Computed values

With PBE+D3(BJ), we obtain for ordered MoVS₃.₅Se₀.₅ (Pm) (-1% uniaxial strain along [001]) a lattice constant a of 5.475 Å, a lattice constant b of 3.163 Å, a lattice constant c of 11.78 Å, a density of 4.863 g/cm³, a mean distance to the nearest neighbour of 2.378 Å and a shortest distance from V to its first shell of neighbours of 2.342 Å.
Calculations on Al3 O6 V1 (R3) (-3% biaxial strain in the (0001) plane) with GGA-PBE yield a lattice constant a of 4.746 Å, a lattice constant c of 13.59 Å, a density of 4.282 g/cm³, a mean distance to the nearest neighbour of 1.861 Å, a shortest distance from Al to its first shell of neighbours of 1.836 Å and a longest distance from Al to its first shell of neighbours of 1.995 Å.
Calculations on a 2D sheet of Mg1 O2 Sn1 with GGA-PBE yield a lattice constant a of 3.934 Å, a mean distance to the nearest neighbour of 2.065 Å, a height between the outermost atoms of 1.474 Å, a shortest distance from Sn to its first shell of neighbours of 2.261 Å and a longest distance from Sn to its first shell of neighbours of 2.261 Å.
With LDA, we obtain for ordered In₀.₅Ga₁.₅O₃ (R3) (+1.5% biaxial strain in the (0001) plane) a lattice constant a of 5.167 Å, a lattice constant c of 13.39 Å, a density of 6.761 g/cm³, a mean distance to the nearest neighbour of 1.954 Å, a shortest distance from In to its first shell of neighbours of 2.087 Å and a longest distance from In to its first shell of neighbours of 2.259 Å.
Calculations on ordered Ge₀.₅SiSn₀.₅C (Imm2) (-0.5% uniaxial strain along [010]) with GGA-PBEsol yield a lattice constant a of 3.112 Å, a lattice constant b of 11.35 Å, a lattice constant c of 4.987 Å, a density of 5.121 g/cm³, a mean distance to the nearest neighbour of 2.040 Å and a shortest distance from Ge to its first shell of neighbours of 2.442 Å.
With GGA-PBE, we obtain for Co4 Sc1 Si1 (P6̄m2) (+1.2% biaxial strain in the (0001) plane) a lattice constant a of 4.947 Å, a lattice constant c of 3.744 Å, a density of 6.462 g/cm³, a mean distance to the nearest neighbour of 2.438 Å, a shortest distance from Co to its first shell of neighbours of 2.354 Å and a longest distance from Co to its first shell of neighbours of 2.474 Å.
Calculations on Cu1 Ni1 Si4 (P4/mmm) (at 6 GPa) with GGA-PBE yield a lattice constant a of 3.810 Å, a lattice constant c of 5.694 Å, a density of 4.713 g/cm³, a mean distance to the nearest neighbour of 2.357 Å and a mean distance from the Cu site to its 8 nearest neighbours of 2.410 Å.
Calculations on N2 O1 Ti2 (Cmc2₁) with GGA-PBE yield a lattice constant a of 10.09 Å, a lattice constant b of 6.052 Å, a lattice constant c of 5.466 Å, a density of 2.780 g/cm³ and a mean distance to the nearest neighbour of 1.859 Å.
When unstrained Ge1 Pd1 Ti1 (P-62m) is measured, a = 6.603, c = 3.7 Å (293 K, diffraction). With GGA-PBE, we obtain for Ge1 Pd1 Ti1 (P6̄2m) (-1.5% biaxial strain in the (0001) plane) a lattice constant a of 6.550 Å, a lattice constant c of 3.798 Å, a density of 8.011 g/cm³, a mean distance to the nearest neighbour of 2.561 Å, a shortest distance from Pd to its first shell of neighbours of 2.472 Å and a longest distance from Pd to its first shell of neighbours of 2.538 Å.
Calculations on ordered W₀.₅Mo₀.₅SSe (P6̄m2) with PBE+D3(BJ) yield a lattice constant a of 3.214 Å, a lattice constant c of 12.41 Å, a density of 7.505 g/cm³, a mean distance to the nearest neighbour of 2.469 Å, a shortest distance from Se to its first shell of neighbours of 2.525 Å and a longest distance from Se to its first shell of neighbours of 2.525 Å.
Calculations on HfZrGe2O8 (I-4) with GGA-PBE yield a lattice constant a of 4.901 Å, a lattice constant c of 10.64 Å, a density of 7.054 g/cm³ and a mean distance to the nearest neighbour of 1.853 Å.
With LDA, we obtain for Cd4 Pb1 Se5 (Imm2) a lattice constant a of 4.292 Å, a lattice constant b of 22.26 Å, a lattice constant c of 6.096 Å, a density of 5.998 g/cm³ and a mean distance to the nearest neighbour of 2.636 Å.
As measured, As1 Co1 Rh1 (Pnma) has a = 5.918, b = 3.746, c = 7.029 Å (diffraction, on the paper's own axes). Calculations on As1 Co1 Rh1 (Pnma) with GGA-PBE yield a lattice constant a of 5.950 Å, a lattice constant b of 3.789 Å and a lattice constant c of 7.010 Å.
Calculations on Mg2Cd2Se3Te (Cm) (+1.2% biaxial strain in the (001) plane) with GGA-PBE yield a lattice constant a of 14.77 Å, a lattice constant b of 4.461 Å, a lattice constant c of 7.496 Å, a density of 4.376 g/cm³, a mean distance to the nearest neighbour of 2.656 Å and a shortest distance from Mg to its first shell of neighbours of 2.605 Å.
With GGA-PBE, we obtain for CuInO2 (P3m1) a lattice constant a of 3.477 Å, a lattice constant c of 5.497 Å, a density of 6.072 g/cm³, a mean distance to the nearest neighbour of 2.086 Å, a shortest distance from Cu to its first shell of neighbours of 2.035 Å and a longest distance from Cu to its first shell of neighbours of 2.275 Å.
Calculations on Bi1 F1 W1 (P6̄m2) (at 1 GPa) with rev-vdW-DF2 yield a lattice constant a of 3.094 Å, a lattice constant c of 13.46 Å, a density of 12.26 g/cm³, a mean distance to the nearest neighbour of 2.644 Å and a mean distance from the Bi site to its 9 nearest neighbours of 3.042 Å.
With GGA-PBEsol, we obtain for Cd1 Cu1 Ga1 (Pmmm) (-2.25% biaxial strain in the (001) plane) a lattice constant a of 2.711 Å, a lattice constant b of 4.028 Å, a lattice constant c of 4.670 Å, a density of 7.998 g/cm³, a mean distance to the nearest neighbour of 2.519 Å and a shortest distance from Cu to its first shell of neighbours of 2.428 Å.
With GGA-PBEsol, we obtain for Li1 Na5 Se6 (P6̄2m) a lattice constant a of 7.849 Å, a lattice constant c of 5.489 Å, a density of 3.378 g/cm³, a mean distance to the nearest neighbour of 2.705 Å, a shortest distance from Na to its first shell of neighbours of 2.948 Å and a longest distance from Na to its first shell of neighbours of 3.075 Å.
With GGA-PBE, we obtain for Hg1 S5 Te1 Zn5 (P3m1) a lattice constant a of 3.959 Å, a lattice constant c of 19.92 Å, a density of 5.008 g/cm³ and a mean distance to the nearest neighbour of 2.408 Å.
Calculations on ordered Sr₀.₅Ca₀.₅ZrO₃ (P4/mmm) with GGA-PBE yield a lattice constant a of 4.155 Å, a lattice constant c of 8.308 Å, a density of 4.703 g/cm³, a mean distance to the nearest neighbour of 2.243 Å and a shortest distance from Zr to another atom of 2.058 Å.
With GGA-PBEsol, we obtain for Cu4 La1 Pd1 (R3m) (at 6 GPa) a lattice constant a of 4.906 Å, a lattice constant c of 12.80 Å, a density of 9.323 g/cm³, a mean distance to the nearest neighbour of 2.583 Å, a shortest distance from La to its first shell of neighbours of 2.877 Å and a longest distance from La to its first shell of neighbours of 3.114 Å.
Calculations on Ba1 Hf2 O6 Pb1 (P4/mmm) (-1.6% biaxial strain in the (001) plane) with r²SCAN yield a lattice constant a of 5.781 Å, a lattice constant c of 4.193 Å, a density of 9.450 g/cm³, a mean distance to the nearest neighbour of 2.224 Å, a shortest distance from Ba to its first shell of neighbours of 2.890 Å and a longest distance from Ba to its first shell of neighbours of 2.928 Å.
Calculations on Ge3Si7 (Imm2) with r²SCAN yield a lattice constant a of 3.896 Å, a lattice constant b of 19.45 Å, a lattice constant c of 5.500 Å, a density of 3.303 g/cm³, a mean distance to the nearest neighbour of 2.365 Å and a shortest distance from Ge to its first shell of neighbours of 2.394 Å.
Experiment gives unstrained W0.50Ta0.50Se2 (alloy, CdCl2 type, R-3m) a density of 8.999 g/cm³ (powder, X-ray density). With PBE+D3(BJ), we obtain for Se4 Ta1 W1 (C2/m) (+1% uniaxial strain along [001]) a lattice constant a of 25.89 Å, a lattice constant b of 3.344 Å, a lattice constant c of 5.868 Å, a density of 9.134 g/cm³, a mean distance to the nearest neighbour of 2.554 Å and a shortest distance from Ta to its first shell of neighbours of 2.572 Å.
With GGA-PBEsol, we obtain for HfWCSi (R3m) (-2% uniaxial strain along [1-100]) a lattice constant a of 3.146 Å, a lattice constant c of 19.24 Å, a density of 12.02 g/cm³, a mean distance to the nearest neighbour of 2.262 Å, a shortest distance from Si to its first shell of neighbours of 2.603 Å and a longest distance from Si to its first shell of neighbours of 2.849 Å.
With GGA-PBE, we obtain for O4 Sn1 W1 (P4/mmm) (+1.2% biaxial strain in the (110) plane) a lattice constant a of 3.575 Å, a lattice constant c of 5.185 Å, a density of 9.185 g/cm³, a mean distance to the nearest neighbour of 2.169 Å, a shortest distance from O to its first shell of neighbours of 2.149 Å and a longest distance from O to its first shell of neighbours of 2.800 Å.
With r²SCAN, we obtain for TiNb2TaO8 (Pm) (+0.8% biaxial strain in the (010) plane) a lattice constant a of 4.868 Å, a lattice constant b of 2.937 Å, a lattice constant c of 9.765 Å, a density of 6.455 g/cm³, a mean distance to the nearest neighbour of 1.972 Å and a shortest distance from Ta to its first shell of neighbours of 1.993 Å.
Calculations on Na3LiZn2S4 (Imm2) (at 10 GPa) with GGA-PBEsol yield a lattice constant a of 3.699 Å, a lattice constant b of 8.013 Å, a lattice constant c of 10.85 Å, a density of 3.457 g/cm³, a mean distance to the nearest neighbour of 2.354 Å and a shortest distance from Na to its first shell of neighbours of 2.448 Å.
Calculations on Ba1 Te3 Ti1 (P6₃/mmc) (+2% biaxial strain in the (0001) plane) with r²SCAN yield a lattice constant a of 7.841 Å, a lattice constant c of 6.301 Å, a density of 5.622 g/cm³, a mean distance to the nearest neighbour of 3.000 Å, a shortest distance from Te to its first shell of neighbours of 2.785 Å and a longest distance from Te to its first shell of neighbours of 2.785 Å.
With GGA-PBEsol, we obtain for a 2D sheet of In1 Sb1 Te3 a lattice constant a of 4.234 Å, a mean distance to the nearest neighbour of 2.958 Å, a height between the outermost atoms of 7.067 Å, a shortest distance from In to its first shell of neighbours of 2.860 Å and a longest distance from In to its first shell of neighbours of 3.120 Å.
Calculations on ordered Sn₀.₂₅Ge₀.₂₅Si₀.₅O₂ (Cmm2) (-1% biaxial strain in the (001) plane) with r²SCAN yield a lattice constant a of 6.062 Å, a lattice constant b of 6.203 Å, a lattice constant c of 5.790 Å, a density of 5.728 g/cm³, a mean distance to the nearest neighbour of 1.811 Å and a shortest distance from O to its first shell of neighbours of 1.768 Å.
With GGA-PBEsol, we obtain for Hf1 N5 V2 Zr2 (R3̄m) a lattice constant a of 3.115 Å, a lattice constant c of 37.12 Å, a density of 8.513 g/cm³ and a mean distance to the nearest neighbour of 2.157 Å.